{"formula": "alpha-Sn(311) slab", "case": "slab thickness 11.8 Å, H-passivated", "xc": "DFT (PBE)", "calculated band gap [eV]": 0.3, "experimental value": "bulk Sn (α (gray tin), Fd-3m): band gap 0.0 eV (zero-gap)"}
{"formula": "O4 Sn3 Zn1", "sg": "Cmmm", "xc": "r2SCAN+rVV10", "calculated band gap [eV]": 0.0}
{"formula": "As3 Ga1 In2(100) slab", "sg": "Imm2", "case": "d_slab = 8.4 Å", "xc": "HSEsol", "calculated band gap [eV]": 1.6}
{"formula": "Ge1 Se2 Sn1", "sg": "P21/m", "xc": "GW (G0W0 from PBE)", "calculated band gap [eV]": 0.9}
{"formula": "Cu1 O2 Zn1(110) slab", "sg": "Pmma", "case": "d_slab = 6.0 Å", "xc": "DFT (PBEsol)", "calculated band gap [eV]": 0.0}
{"formula": "O4 Si1 Ti1(010) slab", "sg": "Cmmm", "case": "d_slab = 6.3 Å", "xc": "HSE03", "calculated band gap [eV]": 2.7}
{"formula": "tetragonal InTe", "sg": "I4/mcm", "case": "(101) surface, 8.3 Å film", "xc": "DFT (PBE)", "calculated band gap [eV]": 0.5, "experimental value": "bulk InTe (tetragonal TlSe-type, I4/mcm): band gap 0.4 eV (77 K, scanning tunnelling spectroscopy)"}
{"formula": "β-Si3N4(0001) slab", "case": "d_slab = 5.9 Å", "xc": "PBE0@PBE", "calculated band gap [eV]": 4.4, "experimental value": "bulk Si3N4 (amorphous): band gap 5.0 eV (approximate value)"}
{"formula": "Ga1 In1 N4 Sc2", "sg": "Pmm2", "xc": "hybrid DFT (HSE06)", "calculated band gap [eV]": 2.8}
{"formula": "ReSTe", "sg": "F-43m", "case": "(001) surface, 10.0 Å film", "xc": "DFT (PBEsol)", "calculated band gap [eV]": 0.0}
{"formula": "B2 K3 Nb3 O12", "sg": "P-62m", "xc": "DFT (PBEsol)", "calculated band gap [eV]": 2.1}
{"formula": "Hf1 N2 V1(11-20) slab", "sg": "P-6m2", "case": "d_slab = 7.1 Å", "xc": "DFT (PBEsol)", "calculated band gap [eV]": 0.0}
{"formula": "Al1 N2 Sc1", "sg": "C2/m", "xc": "GW (G0W0 from PBE)", "calculated band gap [eV]": 2.0}
{"formula": "rock-salt MgO(110) slab", "case": "d_slab = 4.5 Å", "xc": "DFT (LDA)", "calculated band gap [eV]": 1.3, "experimental value": "bulk MgO (Fm-3m): band gap 7.8 eV (direct)"}
{"formula": "Ga1 In1 Se2", "sg": "P-3m1", "case": "atomically thin sheet, 3-layer-thick film", "xc": "HSE06@PBE", "calculated band gap [eV]": 1.5}
{"formula": "Sc2InAl2N5", "sg": "Cm", "xc": "DFT (PBEsol)", "calculated band gap [eV]": 1.6}
{"formula": "Mg1 N2 Si1", "sg": "P3m1", "xc": "HSE06@PBE", "calculated band gap [eV]": 3.0, "experimental value": "Mg1 N2 Si1 (Pna21): band gap 5.6 eV (X-ray emission and absorption)"}
{"formula": "InAlPSb", "sg": "P3m1", "case": "(11-20) surface, 6.4 Å film", "xc": "DFT (PBE)", "calculated band gap [eV]": 0.3}
{"formula": "B1 P1", "sg": "P63/mmc", "case": "atomically thin sheet, 2-layer-thick film", "xc": "DFT (PBE)", "calculated band gap [eV]": 0.5, "experimental value": "bulk B1 P1 (zinc blende, F-43m): band gap 2.0 eV"}
{"formula": "Ge2 Se1 Te1", "sg": "P21/m", "xc": "HSE06@PBE", "calculated band gap [eV]": 0.4}
{"formula": "PtNiSi2", "case": "(010) film, about 11 Å thick (on the ordered crystal's own axes), with Al for the outermost Si", "xc": "DFT (LDA)", "calculated band gap [eV]": 0.0}
{"formula": "La1 O3 Y1(11-20) slab", "sg": "P3m1", "case": "d_slab = 5.7 Å", "xc": "DFT (LDA)", "calculated band gap [eV]": 2.5}
{"formula": "Rh3Si2", "sg": "P-3m1", "case": "(0001) surface, 5.0 Å film", "xc": "WC", "calculated band gap [eV]": 0.0}
{"formula": "Al2 Ga1 La1 O6", "sg": "R3", "xc": "PBE0", "calculated band gap [eV]": 6.5}
{"formula": "half-Heusler LuAuSn(110) slab", "case": "d_slab = 4.7 Å", "xc": "DFT (PBE)", "calculated band gap [eV]": 0.3}
{"formula": "Al1 Ga1", "case": "thin (10-10)-oriented layer, roughly 8 Å in thickness, a {211} face of the cubic parent, outermost aluminum substituted with indium", "xc": "DFT (PBEsol)", "calculated band gap [eV]": 0.0}
{"formula": "Al1 Nb1 Te4", "case": "atomically thin sheet", "xc": "DFT (r2SCAN)", "calculated band gap [eV]": 0.0}
{"formula": "chalcopyrite CdSiAs2", "xc": "HSE06@PBE", "calculated band gap [eV]": 1.3, "experimental value": "band gap 1.55 eV"}
{"formula": "RbK5Cl6", "sg": "C2/m", "case": "(010) surface, 13.4 Å film", "xc": "DFT (PBEsol)", "calculated band gap [eV]": 4.4}
{"formula": "orthorhombic SiP", "sg": "Cmc21", "case": "atomically thin sheet, layer number N = 1", "xc": "PBEsol+D3", "calculated band gap [eV]": 1.8, "experimental value": "bulk SiP (Cmc21): band gap 1.71 eV"}
{"formula": "α-NaVO3(001) slab", "case": "d_slab = 11.1 Å", "xc": "DFT (PBE)", "calculated band gap [eV]": 3.0, "experimental value": "bulk NaVO3 (C2/c): band gap 3.1 eV (powder, 295 K, diffuse reflectance)"}
{"formula": "H2 Sr1", "sg": "Fm-3m", "xc": "hybrid DFT (HSE06)", "calculated band gap [eV]": 1.7}